Calculated properties

Calculations on CuBiSeCl$_2$ (space group Cmcm) with rev-vdW-DF2 yield an electron effective mass m* of 0.36 m₀. With DFT-PBEsol, we obtain for RbHg$_2$AsSe (space group I-4m2) a formation energy per atom of -0.31 eV per atom. With WC, we obtain for PtFe (space group R-3m) an average DOS within approximately ±0.2 eV of the Fermi level of 0.757 states/eV per atom, a ⟨v$_F$⟩ of 4.479 10⁵ m/s, a spin polarization near the Fermi level of -52.85 % and a maximum atom-resolved spin moment of 2.893 μ_B. Experiment gives PtFe (P4/mmm) an ordered moment of 2.8 μB (for Fe). Calculations on In$_2$NiSn (space group Fm-3m) with DFT (LDA) yield a formation energy per atom of 0.36 eV per atom.